First-principles data

Q: What does HSE06 give for a Mn-on-Fe substitution (next to 8 Fe) in Fe5Al (space group C2/m, No. 12) (sublattice concentration 1/20)?
A: The D(E) averaged from about 0.4 eV below to about 0.4 eV above E_F is 0.345 states/eV per atom, the degree of spin polarisation around E_F is -30.80 %, the total spin moment per cell is 56.14 Bohr magnetons and the max. atomic spin moment m_s is 3.705 Bohr magnetons.

Q: What does MACE-MPA-0 (machine-learned potential) give for the (001) facet of ScSbO4 (space group P2_1/c, No. 14) (13.2 Å thick film)?
A: The specific surface energy is 1.28 J m-2.

Q: What does r2SCAN give for ZrGaAl2 (space group I4/mmm, No. 139)?
A: The a is 3.911 angstrom and the length of lattice vector c is 9.127 angstrom.

Task: estimate the mBEEF result for Sn substituting for Sb in PdPtSb2 (space group P-3m1) (1 in 18) (remark: doubtful: it includes the strain energy of another functional's geometry).
Answer: substitutional energy -0.17 eV

Q: What does HSE03 give for U3Si (space group I4/mcm)?
A: The D(E) averaged from about 0.2 eV below to about 0.2 eV above E_F is 1.247 states/eV per atom.

Task: estimate the PBEsol result for Sn substituting for V (8-fold site) in V3Mn4Si (space group R-3m) (1 in 12).
Answer: D(E) averaged from about 0.4 eV below to about 0.4 eV above E_F 0.648 states/eV per atom, degree of spin polarisation around E_F -35.77 %, total spin moment per cell 4.927 Bohr magnetons and max. atomic spin moment m_s 0.798 Bohr magnetons

Task: estimate the PBEsol result for the (100) facet of Mn5Co (space group Cmmm, No. 65) (5.2 Å thick film) (remark: doubtful).
Answer: D(E) averaged from about 0.2 eV below to about 0.2 eV above E_F 1.200 states/eV per atom, degree of spin polarisation around E_F 2.88 % and max. atomic spin moment m_s 2.914 Bohr magnetons

Task: estimate the MACE-MPA-0 (machine-learned potential) result for D019 Fe3Ga.
Answer: mean atomic volume 12.2 Å³ per atom
As measured, Fe3Ga (Pm-3m) has a volume of 12.45 Å³/atom (diffraction).

Task: estimate the LDA+SOC result for the (100) facet of CeRh2Ge2 (space group I4/mmm, No. 139) (6.2 Å thick film) (remark: doubtful: it includes the strain energy of another functional's geometry).
Answer: specific surface energy 1.89 J m-2

Task: estimate the SOGGA11 result for Hf2TaNbC4 (space group R-3m, No. 166) (remark: doubtful: the average over energy may be far from the value at the Fermi level itself, and can even change the other way).
Answer: D(E) averaged from about 0.4 eV below to about 0.4 eV above E_F 0.283 states/eV per atom

Task: estimate the r2SCAN+D3(BJ)+SOC result for a two-dimensional structure of HgB2C8N8 (space group P-3m1, No. 164) (number of layers: 1).
Answer: electron affinity (EA) 4.66 eV

Q: What does PBEsol give for a K-on-Na substitution in NaAgF2 (space group P6_3/mmc, No. 194) (sublattice concentration 1/8)?
A: The onset energy of strong light absorption (abs. coeff. 10/μm) is 4.090 eV, the optical reflectance for 589 nm light is 8.200 %, the index of refraction at 589 nm is 1.801, the k (589 nm) is 0.041, the index of refraction at 193 nm is 1.618 and the k (193 nm) is 0.651.

Task: estimate the optPBE-vdW result for the (001) facet of VCr3 (space group Cmcm, No. 63) (6.0 Å thick film).
Answer: work function Φ 4.97 eV

Q: What does PBEsol give for Hf2Ta5NbC8 (space group R3m)?
A: The E_form is -0.78 eV per atom.

Task: estimate the r2SCAN result for BaNbP2O8 (space group C2/m).
Answer: D(E) averaged from about 0.4 eV below to about 0.4 eV above E_F 0.432 states/eV per atom

Task: estimate the r2SCAN result for Cd7S2Te5 (space group R3m, No. 160).
Answer: a 4.499 angstrom and length of lattice vector c 77.27 angstrom

Task: estimate the r2SCAN result for the (110) facet of pyrite-type SiN2 (6.3 Å thick film).
Answer: electron affinity (EA) 4.92 eV

Q: What does SevenNet-l3i5 (machine-learned potential) give for the (11-20) surface of LiTl2GaF6 (space group P-3m1) (5.9 Å film)?
A: The specific surface energy is 0.06 J m-2.

Q: What does r2SCAN+rVV10 give for a two-dimensional structure of Ge2BiSb3Te8 (space group Pm, No. 6) (number of layers: 1)?
A: The average nearest-neighbour interatomic distance is 2.951 angstrom, the geometric thickness (center to center of the outermost atoms) is 11.16 angstrom, the a is 4.239 angstrom and the lattice parameter b is 7.347 angstrom.

Task: estimate the HSE06 result for a Bi-on-Se substitution in B4 MgSe (sublattice concentration 1/36).
Answer: substitutional energy 4.02 eV

Q: What does r2SCAN-L give for Pt5In (space group Cmmm, No. 65) (remark: doubtful: it includes the strain energy of another functional's geometry)?
A: The E_form is -0.26 eV per atom.

Q: What does N12 give for an In-on-Mg substitution in Mg2LaPt (space group Cmcm, No. 63) (sublattice concentration 1/12)?
A: The substitutional energy is -0.57 eV.

Task: estimate the PET-OMat-S (machine-learned potential) result for TaCrAlC (space group P-6m2, No. 187).
Answer: mean atomic volume 13.1 Å³ per atom

Task: estimate the PET-OMat-S (machine-learned potential) result for the (11-20) surface of FeCN2 (space group P63/mmc) (4.6 Å film) (remark: not the ground state).
Answer: specific surface energy 0.35 J m-2

Q: What does r2SCAN+SOC give for La5Cu2Bi (space group I4/mcm)?
A: The D(E) averaged from about 0.4 eV below to about 0.4 eV above E_F is 1.120 states/eV per atom.

Q: What does GAM give for the (11-20) facet of AcGaF6 (space group R-3m, No. 166) (3.6 Å thick film)?
A: The ionisation energy is 8.80 eV.

Task: estimate the HSEsol result for a Te-on-Sb substitution (site 1 of 2) in In3GaSb4 (space group C2, No. 5) (sublattice concentration 1/12).
Answer: D(E) averaged from about 0.4 eV below to about 0.4 eV above E_F 0.358 states/eV per atom

Task: estimate the r2SCAN result for a neutral Cu vacancy (next to 12 Cu) in RuCu5 (space group C2/m, No. 12) (cell size N_atoms = 30).
Answer: average outward breathing displacement of the defect's nearest neighbours -0.017 angstrom and maximum atomic displacement in the host lattice 0.051 angstrom

Q: What does MACE-MPA-0 (machine-learned potential) give for HfTi7Ta4Fe4 (space group C2/m, No. 12)?
A: The mean atomic volume is 15.9 Å³ per atom.

Task: estimate the HSE06 result for a neutral Te vacancy (next to 3 Cd and 1 Hg) in CdHgSTe (space group R3m) (32-atom cell, from the pure elements) (remark: doubtful: it includes the strain energy of another functional's geometry).
Answer: ΔE_f 1.56 eV

Task: estimate the PET-OMAD-S (machine-learned potential) result for the (11-20) facet of SrIrZn2 (space group R-3m, No. 166) (8.6 Å thick film).
Answer: specific surface energy 1.15 J m-2

Task: estimate the HSE03 result for the (110) facet of W2Mo (space group I4/mmm, No. 139) (11.1 Å thick film).
Answer: calculated band gap E_g 0.00 eV